First-principles data

At the r2SCAN+rVV10 level, ilmenite-type CuVO3 (R-3, rhombohedral) shows an E_f of -1.97 eV per atom. At the r2SCAN meta-GGA level, Eu3ClF6 (P63/m, hexagonal) shows an E_f of -4.03 eV per atom. According to r2SCAN+U, Ba4Cu3O6(SeO3) (R3m, rhombohedral) has an E_f of -1.89 eV per atom. At the r2SCAN+U+rVV10 level, CaCu3O4 (Pm-3n, cubic) shows an E_f of -1.46 eV per atom. According to r2SCAN meta-GGA, ScMg2Si2 (P4/mbm, tetragonal) has an E_f of -0.35 eV per atom. According to r2SCAN meta-GGA, CuTe (P-3m1) has an E_f of -0.06 eV per atom. In the lab, CuTe (Pmmn) shows a formation enthalpy of -23.5 kJ/mol (give or take 0.016, at 298 K, from the electromotive force of cells). At the r2SCAN+rVV10 level, B2TeF6 (P31, trigonal) shows an E_f of -2.65 eV per atom. At the r2SCAN meta-GGA level, LaRuIrSi2 (P4/nmm, tetragonal) shows an E_f of -0.98 eV per atom. At the r2SCAN+U level, Fe8Sb2O15 (R32) shows an E_f of -1.64 eV per atom. At the r2SCAN meta-GGA level, Y23ScFeSi7 (P1, triclinic) shows an E_f of -0.42 eV per atom. According to r2SCAN meta-GGA, TiSn3Ge4O12 (R-3) has an E_f of -1.86 eV per atom. At the r2SCAN meta-GGA level, MgMo3 (P4/nmm, tetragonal) shows an E_f of 0.15 eV per atom. According to r2SCAN meta-GGA, Nb2Mo2O11 (P21/c, monoclinic) has an E_f of -2.45 eV per atom. According to r2SCAN meta-GGA, KNbTeO6 (P312) has an E_f of -1.98 eV per atom. At the r2SCAN+rVV10 level, In2Ga7Te9 (C2/m, monoclinic) shows an E_f of -0.39 eV per atom. According to r2SCAN meta-GGA, Er3Zn4Si4 (P-6m2, hexagonal) has an E_f of -0.52 eV per atom. According to r2SCAN meta-GGA, Pt4AlGe2Si (P21, monoclinic) has an E_f of -0.70 eV per atom. According to HSE06 hybrid DFT, CdGa2P4H4 (I-4, tetragonal) has an E_f of -0.24 eV per atom. According to r2SCAN meta-GGA, Cs4ZrTiAs4 (I-4, tetragonal) has an E_f of -0.74 eV per atom. According to r2SCAN+rVV10, CsRbNi15In13Sb4 (R3m) has an E_f of -0.25 eV per atom. According to DFT-LDA, Zn6Sc5N9 (R-3m, rhombohedral) has an E_f of -1.20 eV per atom. At the r2SCAN meta-GGA level, Ca8Cu2O9 (C2/m) shows an E_f of -2.75 eV per atom. At the r2SCANh level, W24N47Cl (P1) shows an E_f of -0.24 eV per atom. According to r2SCAN meta-GGA, Sc2ZrN3 (Immm, orthorhombic) has an E_f of -2.15 eV per atom.